First-principles data

## orthorhombic AlO3Sm
PBE+D3 results
bulk modulus: 187 GPa
expt.: bulk modulus = 198 GPa (orthorhombic perovskite, Brillouin scattering)

## hemimorphite (Zn4Si2O7(OH)2·H2O)
revPBE results
bulk modulus: 73 GPa
expt.: bulk modulus = 74 GPa (hemimorphite, single crystal, 298 K, adiabatic, Voigt-Reuss-Hill average from single-crystal moduli, Brillouin spectroscopy)

## alpha-Bi
r2SCANh, Reuss's bound, as under hydrostatic pressure results
bulk modulus: 24 GPa
expt.: bulk modulus = 31.5 GPa (298 K, isothermal)

## barringerite (Fe2P)
optB88-vdW results
bulk modulus: 212 GPa
expt.: bulk modulus = 165 GPa (powder)

## corundum-type Cr2O3, structure optimized with r2SCAN+U
RPA results
bulk modulus: 235 GPa
expt.: bulk modulus = 224 GPa (corundum)

## rhombohedral Bi2Se3 (R-3m)
r2SCAN, Reuss's bound, as under hydrostatic pressure results
bulk modulus: 18 GPa
expt.: bulk modulus = 53 GPa (rhombohedral tetradymite, 300 K, high-pressure powder XRD)

## half-Heusler ErPdSb
vdW-DF-cx results
bulk modulus: 103 GPa

## paraelectric ISSb
r2SCAN, Reuss's bound, as under hydrostatic pressure results
bulk modulus: 13 GPa